DFT results

When In12C2P3N [P1] (+2.4% biaxial strain in the (001) plane) is calculated with r²SCAN, the volume is 21.1 Å³ per atom.
We ran r2SCAN-L on InNbS3 [P2_1/m] (-1% biaxial strain in the (100) plane) and found that its density of states within about 0.2 eV of the Fermi level is 0.207 states/eV per atom.
We ran LDA on SrCaAu2In2 [P-3m1] and found that its density of states within about 0.2 eV of the Fermi level is 0.574 states/eV per atom.
We ran HSE06 on InTaO4 [Cmcm] (-1.6% biaxial strain in the (001) plane) and found that its longest distance from Ta to its first shell of neighbours is 1.888 Å and its strain normal to the (001) plane is 1.295 %.
We ran LDA on Al8C2S7O [Cm] (+1.5% biaxial strain in the (010) plane, other dimensions held) and found that its calculated smallest direct gap is 1.907 eV.
We ran SevenNet-0 (machine-learned potential) on ZrRuSi [Pnma] (+2.4% uniaxial strain along [001]) and found that its volume is 16.4 Å³ per atom. In the lab, unstrained ZrRuSi (P-62m) shows a volume of 15.78 Å³/atom (diffraction).
We ran LDA+SOC on FeAlSn [I4mm] and found that its calculated band gap is 0.00 eV.
When Tl2SnF2Cl4 [C2/m] (+1% biaxial strain in the (001) plane) is calculated with TM, the calculated band gap is 3.02 eV.
When antiperovskite Sc3InN (at 3 GPa) is calculated with HSEsol, the calculated band gap is 0.00 eV.
When ZrMnO4 [P2_1/c] (at 6 GPa) is calculated with AK13, the net magnetic moment is 0.00 μB per atom.
We ran PBEsol on Ti2Nb3Co5 [P4/mmm] and found that its elastic constant C33 is 319.7 GPa, its elastic constant C44 is 83.98 GPa, its Poisson's ratio (Hill average) is 0.354, its longitudinal speed of sound in a polycrystal is 6.060 km/s, its transverse speed of sound in a polycrystal is 2.884 km/s and its elastic Debye temperature is 409.1 K.
When Sc5Co4Ga [P4/mmm] is calculated with LDA, the net magnetic moment is 0.00 μB per atom.
When CaZrO3 [Cmcm] is calculated with WC (remark: doubtful: it includes the strain energy of another functional's geometry), the formation energy is -3.48 eV per atom. Experimentally, CaZrO3 (perovskite, Pnma) has a formation enthalpy of -1766.9 kJ/mol, or -3.6625 eV/atom (298.15 K).
We ran CHGNet 0.3.0 (machine-learned potential) on Na2InBiI6 [R3] (-0.5% biaxial strain in the (0001) plane) and found that its volume is 43.6 Å³ per atom.
We ran PET-OMat-S (machine-learned potential) on HgCd5S2Te4 [P3m1] and found that its elastic constant C44 is 11.86 GPa, its Poisson's ratio (Hill average) is 0.342, its longitudinal speed of sound in a polycrystal is 3.171 km/s, its transverse speed of sound in a polycrystal is 1.554 km/s and its elastic Debye temperature is 162.2 K.
We ran PBEsol on Hf2Sn2C3O [R-3m] (at 15 GPa) and found that its elastic constant C33 is 388.8 GPa, its elastic constant C44 is 82.61 GPa, its Poisson's ratio (Hill average) is 0.291, its longitudinal speed of sound in a polycrystal is 6.059 km/s, its transverse speed of sound in a polycrystal is 3.290 km/s and its elastic Debye temperature is 475.7 K.